Simulation summary

Crystal; Space group; Case; Functional; Remark; Result; experimental value
Ir₂ZnSi₂ (0001); P3̄m1; thickness t = 16.5 Å; rev-vdW-DF2; doubtful: it includes the strain energy of another functional's geometry; surface energy σ 1.55 J m⁻²; -
bismuthinite (Bi2S3); Pnma; sheet, 1 layer; PBE+D3(BJ); -; orientationally averaged effective hole mass (harmonic average) 0.620 m_0; -
Tl2SnCl6; I4/mmm; -; DFT-PBEsol; -; m_e* 0.42 m_0; -
MgCd₂Zn₃O₆; Cm; -; HSEsol; doubtful: it includes the strain energy of another functional's geometry; alloy formation enthalpy from the R3m parent compounds MgZnO₂ and CdZnO₂ -4.965 meV atom⁻¹; -
Zn₂SeS; P4̄m2; -; DFT-PBE; -; "highest phonon frequency at q = 0 for the cell used in the calculation 284.3 cm^-1; alloy formation enthalpy from the F4̄3m parent compounds ZnS and ZnSe 10.09 meV atom⁻¹"; -
zinc silicon nitride (112̄0); R3m; thickness t = 9.1 Å; DFT (LDA); -; IP 5.64 eV; -
TaSiC₂; P6₃mc; neutral silicon-on-carbon antisite defect (SiC) (next to 1 Si and 3 Ta), 32 atoms per supercell, pure elements as reference; DFT-PBEsol; -; formation energy 2.41 eV; -
SnGeSi₂O₈; Imm2; neutral oxygen monovacancy (VO) (site 3 of 4), 36 atoms per supercell, pure elements as reference; MACE-MPA-0 (machine-learned potential); -; formation energy 4.77 eV; -
InAlPSb; P3m1; (11-20) surface, 8.5 Å film; r²SCAN+D3(BJ); -; conduction band minimum below the vacuum level 3.93 eV; -
TaNb7N8; Fmm2; -; DFT-r2SCAN; -; "lattice parameter a 5.903 Å; lattice parameter b 11.51 Å; lattice parameter c 10.22 Å"; -
Bi2Sb2STe3Se2; Pm; -; PBE+D3; doubtful: it includes the strain energy of another functional's geometry; alloy formation enthalpy from the Pm parent compounds Bi₂Sb₂STe₅ and Bi₂Sb₂SSe₅ 4.089 meV atom⁻¹; -
tantalum (110); Im3̄m; thickness t = 11.6 Å; r²SCAN+rVV10; -; workfunction 4.93 eV; work function 4.8 eV (bcc, (110) face)
Ta₂W₂CN₃; Fmm2; -; DFT-PBE; -; computed energy gap 0.00 eV; -
bismuth selenoiodide; Pnma; tellurium on the iodine site (TeI), 1/8 substitution; r²SCAN+D3(BJ); -; "total spin magnetic moment of the cell 0.998 Bohr magnetons; largest local spin magnetic moment μ_spin 0.434 Bohr magnetons"; -
SnPb3SSe2Te; Pmmm; neutral Pb-on-S antisite, 32-atom cell, from the pure elements; rSCAN; doubtful: it includes the strain energy of another functional's geometry; formation energy 3.07 eV; -
W₃Ge₂Si₄ (100); C2/m; thickness t = 11.9 Å; RPBE; -; density of states within about 0.2 eV of the Fermi energy 0.341 states/eV per atom; -
nickel monoaluminide; R3̄m; -; DFT-PBE; -; V/N 12.1 Å³/atom; NiAl (Pm-3m): volume 11.96 Å³/atom (diffraction)
Co₄GeSi₃; R3; neutral cobalt monovacancy (VCo) (next to 6 Co, 1 Ge and 6 Si), 32 atoms per supercell; DFT-PBE; -; "mean outward relaxation of the nearest neighbours around the defect -0.033 Å; largest displacement magnitude among host-lattice atoms 0.122 Å"; -
Cd₂MgZnS₃Te; Pm; -; r²SCAN+rVV10; -; "computed largest gap near E_F 1.584 eV; computed gap between the highest occupied and lowest unoccupied levels 1.584 eV"; -
TaNi3; Pmmn; (100) surface, 6.3 Å film; DFT-PBEsol; -; "average nearest-neighbour interatomic distance 2.478 Å; distance between the top and bottom atomic planes of the slab 4.175 Å; separation of the closest pair of atoms 2.420 Å"; -
YScInN₃; Pmmm; neutral indium monovacancy (VIn) (site 2 of 2), 24 atoms per supercell; DFT-PBE; -; "mean outward relaxation of the nearest neighbours around the defect 0.093 Å; largest displacement magnitude among host-lattice atoms 0.116 Å"; -
InCu3O2; P2; (100) surface, 4.6 Å film; MACE-MPA-0 (machine-learned potential); -; surface energy σ 0.50 J m⁻²; -
HfSiC₂; P3m1; -; DFT-PBE; -; "elastic stiffness constant C13 98.13 GPa; elastic stiffness constant C33 360.4 GPa; elastic stiffness constant C44 14.92 GPa; Poisson's ratio (Voigt–Reuss–Hill average) 0.364"; -
Ga2SeS; P-3m1; neutral S interstitial, 32-atom cell, from the pure elements; PBE+D4; doubtful: it includes the strain energy of another functional's geometry; formation energy 0.15 eV; -